{"compound": "trigonal ZnS", "space_group": "P3m1, trigonal", "method": "HSE06", "formation energy per atom [eV atom⁻¹]": -0.97, "expt.": "ZnS (sphalerite, F-43m): formation enthalpy = -202.9 kJ/mol (298 K)"}
{"compound": "hexagonal TiZnAl", "space_group": "P63/mmc, hexagonal", "system": "-1% uniaxial strain along [1-100]", "method": "MACE-MPA-0 (machine-learned potential)", "V/N [Å³ per atom]": 15.2}
{"compound": "tetragonal Ca2B2SiO7", "space_group": "P-421m, tetragonal", "method": "PBEsol", "V/N [Å³ per atom]": 10.1, "expt.": "volume = 10.19 Å³/atom (diffraction)"}
{"compound": "orthorhombic Ba2ZnAl", "space_group": "Imm2, orthorhombic", "method": "HSE06", "remark": "without LO-TO splitting", "maximum zone-center phonon frequency (no LO-TO splitting) [1/cm]": 196}
{"compound": "orthorhombic MgCdGe2O4", "space_group": "Pmm2, orthorhombic", "method": "PBEsol", "V/N [Å³ per atom]": 14.5}
{"compound": "orthorhombic WO2", "space_group": "Pbcn, orthorhombic", "method": "SCAN+rVV10", "589 nm reflectivity [%]": 25.81, "real refractive index (589 nm)": 2.511, "absorption index k at 589 nm": 1.101, "real refractive index (193 nm)": 1.849, "absorption index k at 193 nm": 1.116}
{"compound": "rhombohedral SrGa2PtO6", "space_group": "R-3, rhombohedral", "method": "MACE-MPA-0 (machine-learned potential)", "frequency of the lowest Γ-point optical mode (negative values denote imaginary frequencies) [1/cm]": 93.39}
{"compound": "Pt5Ni4Co", "space_group": "P4/mmm", "system": "+3.6% shear strain between [110] and [001]", "method": "PBEsol+DMFT", "long-time d-shell moment in the paramagnet (maximum over sites) [μ_B]": 1.226, "highest instantaneous on-site magnetic moment of the d electrons [μ_B]": 1.774, "quasiparticle mass renormalization": 1.914}